tetragonal MgZnSi2As4 (I-4, no. 82) by DFT (PBEsol) → harmonic average of the effective mass of holes over crystal directions 0.180 m₀, isotropic shear modulus μ (Hill approximation) 34.12 GPa, Hill-averaged Young's modulus 87.75 GPa, elastic constant C11 102.5 GPa, elastic constant C12 50.07 GPa
orthorhombic Mn-Pt-Ni compound Mn4PtNi (Cmmm, no. 65) by MVS → magnetization M 2.23 μ_B/atom
MgAu2ZnAl (P3m1) by HSE06 hybrid DFT (remark: without LO-TO splitting) → ω_max(Γ) 309 1/cm
trigonal niobium carbide (Nb2C) (P-3m1, no. 164) by HSE03 → near-Fermi-level density of states (DOS, window half-width ≈ 0.4 eV) 0.309 states/eV per atom
HfAlC2 (P4/mmm), -1.2% uniaxial strain along [001] by r2SCAN meta-GGA → softest optical mode frequency at q = 0 (negative if unstable) 195.1 1/cm
chalcopyrite MgSiAs2 (I-42d, no. 122) by DFT-LDA → volume 22.9 Å³/atom
hexagonal calcium zinc germanide (CaZnGe) (P63mc, no. 186), at 0.5 GPa by HSE06 hybrid DFT (remark: doubtful: it relaxed to a cell whose proportions differ from the given one's by over 8%) → softest optical mode frequency at q = 0 (negative if unstable) 59.05 1/cm
gamma′-GaSe (R-3m, no. 166) by PBEsol+D3 → volume 23.8 Å³/atom; vs experimental value: GaSe (P63/mmc): volume 24.13 Å³/atom (diffraction)
orthorhombic indium aluminum gallium phosphide (InAlGa2P4) (Pmm2, no. 25) by DFT-LDA → mixing enthalpy with respect to Pmm2 InGa3P4 and Pmm2 InAl3P4 2.688 meV/atom
Ta4NbW (C2/m), -0.8% biaxial strain in the (010) plane by r2SCAN+D3(BJ) → near-Fermi-level density of states (DOS, window half-width ≈ 0.2 eV) 1.073 states/eV per atom, strain energy E_s 2.231 meV/atom, avg. in-plane stress (+ = tension) -2.551 GPa
orthorhombic TiGeO4 (Cmmm, no. 65) by mBEEF → E − E(I-4m2) -19.66 meV/atom
tetragonal Pt-Ni-Au compound Pt4NiAu (P4/mmm, no. 123) by r2SCAN-L → near-Fermi-level density of states (DOS, window half-width ≈ 0.2 eV) 0.973 states/eV per atom, spin polarization around the Fermi energy -17.79 %, largest local spin magnetic moment μ_spin 0.943 μ_B